Simulation summary

PET-OMat-S (machine-learned potential) gives NbAgGe₂ (P4/nmm) an average volume per atom of 17.2 Å³ per atom. PET-OMat-S (machine-learned potential) gives Ba₃Au₃In₆Si₂Ge (Fmm2) an average volume per atom of 26.2 Å³ per atom. r²SCAN predicts that CuAlSTe (Cc) has an average volume per atom of 22.4 Å³ per atom. r²SCAN predicts that GaAl4P2As3 (Imm2) has an average volume per atom of 21.8 Å³ per atom. PET-OMAD-S (machine-learned potential) predicts that BaHfWN₄ (P2₁/m) has an average volume per atom of 16.6 Å³ per atom. HSE gives Cs3H2F (I4/mmm) an average volume per atom of 30.6 Å³ per atom. When ZrTe (Pnma) is measured, the volume is 24.20 Å³/atom (293 K, diffraction). SevenNet-0 (machine-learned potential) predicts that MnP-type zirconium monotelluride has an average volume per atom of 24.8 Å³ per atom. PET-OMAD-S (machine-learned potential) gives Mg₄Rh₂IrAu (C2/m) an average volume per atom of 15.0 Å³ per atom.